Simulation summary

AlCo$_{2}$ (space group #227); DFT-PBEsol; volume 11.7 Å³/atom
KBa$_{4}$Sb$_{3}$O (space group #140); DFT-r2SCAN; volume 36.7 Å³/atom
WReO$_{6}$ (space group #123), under an applied pressure of 2.5 GPa; PET-MAD-S 1.6 (machine-learned potential); volume 13.3 Å³/atom
LiC (space group #71); DFT-PBEsol; volume 11.6 Å³/atom; vs experiment: volume = 11.99 Å³/atom (diffraction)
PdNiGe$_{2}$ (space group #31), uniaxial strain ε = +2% along [010]; PET-OMAD-S (machine-learned potential); volume 14.6 Å³/atom
WGe2SiO8 (space group P3m1); MACE-MPA-0+D3(BJ) (machine-learned potential); volume 22.0 Å³/atom
In2Al2AsSb3 (space group Imm2); DFT-r2SCAN; volume 25.0 Å³/atom
chalcopyrite copper gallium selenide, under an applied pressure of 2 GPa; DFT-PBE; volume 22.8 Å³/atom; vs experiment: CuGaSe2 (I-42d) at ambient pressure: volume = 21.76 Å³/atom (293 K, diffraction)
Li2ZnTiH8 (space group P-1), -1.5% uniaxial strain along [001]; PET-OMat-S (machine-learned potential) (remark: doubtful: it relaxed to a cell whose proportions differ from the given one's by over 8%); volume 9.4 Å³/atom
tungsten disulphide (space group #164); PBE+D3(BJ); volume 17.2 Å³/atom; vs experiment: WS2 (R3m): volume = 17.74 Å³/atom (diffraction)
Mg3Zn5O8 (space group Pm), +2% uniaxial strain along [001]; PET-OMAD-S+D3(BJ) (machine-learned potential); volume 11.7 Å³/atom
Ti6GaBSb (space group P-6), at 16 GPa; SevenNet-0 (machine-learned potential); volume 14.6 Å³/atom